Simulation summary

formula  symmetry  case  functional  remark  result  measured
C18H12Cl4  No. 2  -  TM  doubtful  hole effective mass (harmonic mean over directions) 0.795 m_0  -
In4NSb3  No. 156  -  TM  -  volume per atom 29.2 Å^3/atom  -
KAlO2  No. 61  biaxially strained by -0.8% in the (001) plane  HSE06  -  computed minimum direct band gap 5.938 eV  -
stannite-type Cu2MnSnS4  -  -  r²SCAN  -  magnetic moment 0.62 μB per atom  saturation moment per atom = 0.5875 μB (in a saturating field, 1.4 K, vibrating-sample magnetometry)
GdPd2Si2  No. 139  -4.5% uniaxial strain parallel to [001]  r²SCAN  -  computed bandgap energy 0.00 eV  -
C22H14N2  No. 14  external pressure of 2 GPa  r²SCAN+D3(BJ)  -  volume per atom 8.2 Å^3/atom  C22H14N2 (P21/c) at ambient pressure: volume = 9.59 Å³/atom (293 K, diffraction)
ordered Hf0.5Ti2.5C2  No. 156  -  PET-OMat-S (machine-learned potential)  -  ΔHf -0.72 eV per atom  -
CsMoTeO6  No. 149  -  PBEsol  -  ΔHf -1.68 eV per atom  -
Lu2AlNbO7  No. 8  biaxially strained by +1.6% in the (001) plane  LAK  -  hole effective mass (harmonic mean over directions) 3.773 m_0; ΔE vs. the undeformed cell 4.661 meV atom⁻¹; mean in-plane normal stress in the tension-positive convention 3.507 GPa  -
Cd5Sn3  No. 123  lattice parameters set to In5Sn3 values  PBEsol  doubtful  DOS within ~0.2 eV of EF 0.427 states/eV per atom  -
Ni9AuSn2  No. 123  -  LDA  doubtful: the smearing may have much effect on the result  spin polarization near the Fermi level -7.55 %; largest single-site spin moment (m_max) 0.144 Bohr magnetons  -
Y3AlTe6  R-3  at 4 GPa  HSE06  -  computed bandgap energy 0.65 eV  -
MnFe2Cd  No. 123  -  LDA  doubtful  modulus of rigidity (Hill average) 70.21 GPa; E_Hill 183.6 GPa; C11 217.4 GPa; C12 170.5 GPa; C13 129.4 GPa; C33 171.2 GPa  -
Sr2SnI6  No. 166  -  HSE06+D3  -  volume per atom 45.8 Å^3/atom  -
Ba2CoAuN  No. 123  -  rSCAN  -  computed bandgap energy 0.00 eV  -
Ba6ZrO8  No. 225  shear strain of +4.5% between the [110] and [001] directions  r²SCAN  -  ΔE vs. the undeformed cell 5.342 meV atom⁻¹; shear stress 1.817 GPa  -
Hf2Ti2BiSb  I4mm  -  HSE06  doubtful: it includes the strain energy of another functional's geometry  ΔHf -0.42 eV per atom  -
InSbSe3  P3m1  -  r²SCAN+D3(BJ)  -  hole effective mass (harmonic mean over directions) 0.544 m_0  -
CuC2N3  No. 63  shear strain of +1.2% between the [001] and [100] directions  HSE06+D3(BJ)  -  computed minimum direct band gap 3.604 eV; median of the optical transition energies 6.981 eV  -
Ba2SbSnAs  P21/m  -  PET-OMat-S (machine-learned potential)  -  volume per atom 40.1 Å^3/atom  -
TiMo2TaSi4  No. 25  -  sX-LDA  -  computed bandgap energy 0.00 eV  -
SrCaMg4Cu4  No. 2  -  r²SCAN  -  DOS within ~0.2 eV of EF 0.445 states/eV per atom  -
Fe5GaIn2  No. 123  external pressure of 15 GPa  GAM  -  DOS within ~0.4 eV of EF 0.836 states/eV per atom; spin polarization near the Fermi level -61.28 %; largest single-site spin moment (m_max) 2.900 Bohr magnetons  -
BaLaFeSbO6  Cm  -  PBEsol  -  magnetic moment 0.40 μB per atom  -
Ba2CoPO6  No. 225  AFM, alternating (001) planes  PBEsol  -  volume per atom 11.9 Å^3/atom  -
BiNbO4  No. 36  -  r²SCAN  -  volume per atom 13.9 Å^3/atom  BiNbO4 (P-1): volume = 13.55 Å³/atom (diffraction)
CsCaSbCl6  No. 149  biaxially strained by -0.5% in the (0001) plane  HSE06  -  onset of the high-absorption region (α ≥ 10/μm) 4.492 eV; power reflection coefficient at 589 nm 7.691 %; n at 589 nm 1.768; k at 589 nm 0.000; n at 193 nm 2.402; k at 193 nm 0.519  -
Pd2PtHg2O8  No. 12  -  MACE-MPA-0 (machine-learned potential)  -  volume per atom 13.8 Å^3/atom  -
Bi2SbGaTe6  No. 160  -  rVV10  -  volume per atom 33.7 Å^3/atom  -
FePt2Ni  No. 123  biaxially strained by +1.5% in the (001) plane  PBEsol  -  DOS within ~0.2 eV of EF 0.876 states/eV per atom; average Fermi velocity 3.251 10⁵ m/s; spin polarization near the Fermi level -56.33 %; largest single-site spin moment (m_max) 3.187 Bohr magnetons; ΔE vs. the undeformed cell 5.728 meV atom⁻¹; mean in-plane normal stress in the tension-positive convention 4.411 GPa  -
Sn4Ge10SiC  No. 1  biaxially strained by -2.25% in the (001) plane  PBEsol  -  ΔE vs. the undeformed cell 9.279 meV atom⁻¹; mean in-plane normal stress in the tension-positive convention -2.859 GPa  -
SrRhO6Br  No. 149  -  CAM-B3LYP  -  computed minimum direct band gap 6.088 eV  -